formula, symmetry, system, method, remark, result, lab value
BaCaCuO3, C2/m, "(100) surface, 18.6 Å film", r2SCAN+D3(BJ)-ATM, doubtful, electron work function 1.85 eV, -
NiBaO2, #63, "(100)-oriented surface, 14.1 Å film", DFT-r2SCAN, -, mean nearest-neighbour (NN) spacing 2.052 Å; vertical distance between the film's topmost and bottommost nuclei 13.45 Å; minimum distance between any two atoms 1.802 Å, -
Sr2Pd4GeBi3, #115, "Pd(Bi) (q = 0) (4-fold site), 30-atom cell", DFT-PBEsol, -, density of states N(E) averaged over approximately E_F ± 0.4 eV 0.524 states/eV per atom, -
beta-InSe, -, "vanadium on the Se site, 1 in 16", DFT-HSE06, "doubtful: the moment doesn't fit the electron count, so bands are partly filled on this k-mesh", calculated largest spacing between adjacent energy levels near the Fermi level 0.232 eV; calculated HOMO-LUMO gap 0.000 eV; total magnetic moment per cell 3.5 Bohr magnetons; highest spin moment of any atom 2.855 Bohr magnetons, "InSe (P63/mmc): band gap = 1.34 eV (as the energy of the lowest free exciton, at 17 K, by optical absorption, on a single crystal)"
Ga3Cd2ZnV, #12, -, PET-MAD-S 1.6 (machine-learned potential), -, Voigt–Reuss–Hill shear modulus 41.34 GPa; Hill-averaged Young's modulus 106.5 GPa; maximum phonon frequency at Γ (simulation cell) 248.7 1/cm; VRH Poisson's ratio 0.288; polycrystalline longitudinal elastic wave velocity v_l 4.352 km s⁻¹; transverse acoustic velocity v_T in polycrystalline form 2.374 km s⁻¹, -
In2Pd4ZrHf, #187, "Zr(i) (q = 0), 32-atom cell", DFT-PBEsol, -, density of states N(E) averaged over approximately E_F ± 0.4 eV 0.554 states/eV per atom, -
post-perovskite SnCaO3, -, -, WC, -, harmonic average of the effective mass of holes over crystal directions 1.070 m_e, -
GaIn3Ti2Ca, #42, -, DFT-r2SCAN, -, mean interatomic distance between indium and its 11 nearest neighbouring atoms 3.070 Å, -
IrLaSiP, #129, "Cu(Ir), 1 in 8", PET-OMat-S (machine-learned potential), -, substitution energy E_sub 1.86 eV, -
Sn2Nb2S7Se, #156, "V(S) (q = 0) (site 6 of 7), 36-atom cell", DFT-r2SCAN, -, density of states N(E) averaged over approximately E_F ± 0.4 eV 0.302 states/eV per atom, -
ordered LaP0.8As0.2, #71, "(010)-oriented surface, 12.0 Å film", DFT-PBEsol, -, surface energy per unit area 0.68 J/m2, -
Pt2Si3, #194, "Pb(Pt), 1 in 12", rev-vdW-DF2, doubtful: it includes the strain energy of another functional's geometry, substitution energy E_sub 3.93 eV, -